When Hf₂NbTa₃C₆ (P3m1) is calculated with LDA, the mean atomic volume is 11.2 Å³ per atom.
We ran SevenNet-0 (machine-learned potential) on MnTi₂B₂ (Cmmm) and found that its mean atomic volume is 10.3 Å³ per atom.
When Ta₂Hf₂CN₃ (P4mm) is calculated with HSE06, the mean atomic volume is 11.2 Å³ per atom.
We ran r2SCAN+rVV10 on CoB (Pnma) and found that its mean atomic volume is 7.5 Å³ per atom. When it is measured, the volume is 7.86 Å³/atom (diffraction).
When ordered Mg₀.₅Zn₀.₅O (P-3m1) (at 5 GPa) is calculated with PBEsol, the mean atomic volume is 9.3 Å³ per atom.
When C15 Cr₂Zr (Fd-3m) is calculated with HSE06, the mean atomic volume is 14.7 Å³ per atom. In experiments on it, the volume is 15.65 Å³/atom (diffraction).
When ordered Ga₀.₆₂₅Al₀.₃₇₅N (R3m) is calculated with r²SCAN, the mean atomic volume is 11.0 Å³ per atom.
When YKFr₂I₆ (Fm-3m) is calculated with PET-MAD-S 1.6 (machine-learned potential), the mean atomic volume is 51.8 Å³ per atom.